Simulation summary

LiIn (No. 123) by WC → density of states within about 0.2 eV of the Fermi level 0.290 states/eV per atom, mean Fermi velocity 11.90 10⁵ m/s
Ge3Si (No. 156) by GGA-PBE → lattice constant a 4.001 Å, lattice constant c 19.80 Å, density 4.465 g/cm³, mean distance to the nearest neighbour 2.449 Å
LaYCo2O6 (P-3m1) by r²SCAN (remark: not the ground state) → density of states within about 0.2 eV of the Fermi level 0.173 states/eV per atom, spin polarisation near the Fermi level -32.62 %, largest spin moment on one atom 1.754 μB
ZrTiNbN3 (No. 44) by PW91 → density of states within about 0.2 eV of the Fermi level 0.407 states/eV per atom
NaCl-type CuCl by GFN1-xTB (tight binding) (remark: without LO-TO splitting) → highest zone-center phonon frequency 161 cm⁻¹ [experiment: CuCl (F-43m): highest zone-centre phonon = 166 cm⁻¹ (4.2 K, inelastic neutron scattering)]
BaCrO2 (No. 123), biaxially strained by -3% in the (001) plane, cell otherwise fixed by PBE+U → net magnetic moment 0.00 μB per atom
Ru2Co2NiSi10 (No. 160) by r²SCAN → volume 13.5 Å³ per atom
Ca4AsBiO (No. 107) by GGA-PBE → computed smallest direct gap 1.255 eV
SrScGeH (No. 156), keeping the SrAlGeH lattice by HSE → computed smallest direct gap 1.884 eV
ZrTaPdZn (P4mm) by MACE-MPA-0 (machine-learned potential) → volume 17.3 Å³ per atom
CaSc2ZrO6 (R32) by GGA-PBEsol → mean electron effective mass 0.71 electron masses
marcasite-type RuAs2 by SevenNet-0 (machine-learned potential) → lowest optical phonon at the zone centre (negative if imaginary) 63.52 cm⁻¹
Ga3AlN4 (No. 8), +2.4% [001] uniaxial strain by GGA-PBEsol → longest distance from N to its first shell of neighbours 1.973 Å, mean transverse strain -0.565 %
Nb2MoSi6 (No. 21), (001) biaxial strain, ε = -1.5% by r²SCAN → volume 13.8 Å³ per atom
TiMo (No. 65), +0.5% [010] uniaxial strain by GGA-PBE → volume 16.0 Å³ per atom
K6PAs (No. 187) by GGA-PBE → formation energy -0.28 eV per atom
Fe2O3 (R-3c) by GGA-PBE → volume 8.8 Å³ per atom [experiment: volume = 10.06 Å³/atom (diffraction)]
Pt2Ni2GeSi3 (No. 99), (001) biaxial strain, ε = -1% by r²SCAN → density of states within about 0.2 eV of the Fermi level 0.267 states/eV per atom
anatase-type ZrO2 (No. 141) by rSCAN (remark: doubtful: it includes the strain energy of another functional's geometry) → formation energy -3.77 eV per atom [experiment: ZrO2 (phase not stated): formation enthalpy = -1100.6 kJ/mol, or -3.8023 eV/atom (298 K)]
IrCu (Cmmm), on the lattice of CoCu by GGA-PBE → computed band gap 0.00 eV
PrMn4Cu3O12 (No. 204) by PBE+U → lattice constant a 7.468 Å
Te3O4 (No. 47), 2 GPa by PBE+D3 → volume 21.7 Å³ per atom
RuCo3Ni2 (Pmmm) by GGA-PBEsol → formation energy 0.10 eV per atom
Cu2NiAl (No. 225) by GGA-PBEsol → density of states within about 0.2 eV of the Fermi level 0.410 states/eV per atom, mean Fermi velocity 7.933 10⁵ m/s, elastic constant C11 166.5 GPa, elastic constant C12 169.7 GPa, elastic constant C44 129.0 GPa
WMoTa2S8 (No. 156), 2 GPa by PBE+D3(BJ) → volume 17.5 Å³ per atom
Li6CoMnN4 (No. 23), (001) biaxial strain, ε = +0.75% by GGA-PBEsol (remark: doubtful) → longest distance from Li to its first shell of neighbours 2.440 Å, strain normal to the (001) plane -0.116 %
Sb2STe2 (Cm) by DFT-LDA → computed band gap 0.20 eV
HgZnSe2 (No. 156), +1.2% [1-100] uniaxial strain by GGA-PBEsol → energy relative to the unstrained cell 0.445 meV/atom, uniaxial stress, positive in tension 0.574 GPa
BiFe2SbO6 (No. 8) by GGA-PBE (remark: doubtful) → density of states within about 0.2 eV of the Fermi level 0.118 states/eV per atom, spin polarisation near the Fermi level -12.63 %
Sn2Ge3Si7 (No. 8) by GGA-PBEsol → volume 22.6 Å³ per atom
CaPb2 (P63/mmc), -1% biaxial strain in the (0001) plane by GGA-PBEsol → volume 30.5 Å³ per atom
In2NP (No. 26) by PBE+D4 → bulk modulus 88 GPa